First-principles data

Measurements on RuGa2 (orthorhombic TiSi2 type, Fddd) find a Debye temperature of 450 K (ceramic, from elastic constants, ultrasonic pulse echo). SevenNet-l3i5 (machine-learned potential) gives RuGa2 in P4/mmm an elastic constant C44 of 39.57 GPa, a Poisson's ratio (Hill average) of 0.349, a longitudinal speed of sound in a polycrystal of 4.960 km/s, a transverse speed of sound in a polycrystal of 2.390 km/s and an elastic Debye temperature of 310.6 K.
DFT (PBE) gives MnLiO2 in P-1 (-4.5% biaxial strain in the (001) plane) a mean electron mass of 1.89 m_e.
r2SCAN meta-GGA predicts that CrVN2 in P4/mmm has a density of states within about 0.2 eV of the Fermi level of 0.863 states/eV per atom, a mean Fermi velocity of 2.660 10⁵ m/s, a spin polarisation near the Fermi level of 56.30 % and a largest spin moment on one atom of 2.645 μB.
r2SCAN meta-GGA gives Al3Ga5N8 in P3m1 a volume of 11.0 Å³/atom.
r2SCAN meta-GGA gives LiCl in F-43m an energy relative to the rocksalt structure of 8.39 meV/atom.
DFT (PBEsol) predicts that ZrWC in P3m1 (remark: without LO-TO splitting) has a top optical phonon of 631 cm-1.
PBE+U predicts that MnScNaO4 in Imma has a lattice constant a of 6.038 Å, a lattice constant b of 6.401 Å and a lattice constant c of 8.840 Å.
PET-MAD-S 1.6 (machine-learned potential) gives Pt2Sr in Fd-3m (on the lattice of BaPt2) a bulk modulus of 91 GPa.